orthorhombic AgNiSnS4 (Imma)
functional: DFT-r2SCAN
d(log moment)/d(log volume): 0.74
bulk modulus: 79.0 GPa

cubic CaIn2O4 (calcium indium oxide) (Fd-3m)
functional: GW (G₀W₀@r2SCAN)
calculated direct band gap: 4.04 eV
Z_VBM: 0.77
spectral weight of the quasiparticle peak at the CBM: 0.84
calculated E_gap with SO coupling: 4.04 eV
calculated SOC-corrected minimum direct gap: 4.04 eV
lab value: CaIn2O4 (Pnma): band gap = 3.2 eV (powder, approximate, RuO2-loaded photocatalyst); CaIn2O4 (orthorhombic, Pnma): band gap = 3.88 eV (powder, diffuse reflectance)

KAgHfSeS2 (P21/m)
functional: r2SCAN shifted to the HSE06 gap
calculated absorption threshold measured from the band-gap energy: 1.05 eV
absorption threshold for vertical transitions at α = 10 μm⁻¹: 2.92 eV
α_dir(589 nm): 0.66 per μm
η_max of an ideal 0.5 μm thick solar cell (direct transitions only): 15.0 %

monoclinic Mn2Nb2O7 (C2/m)
functional: r2SCAN+U
single-crystal elastic constant C11: 229 GPa
single-crystal elastic constant C12: 94.9 GPa
single-crystal elastic constant C13: 100 GPa
single-crystal elastic constant C22: 101 GPa
single-crystal elastic constant C23: 77.6 GPa
single-crystal elastic constant C33: 162 GPa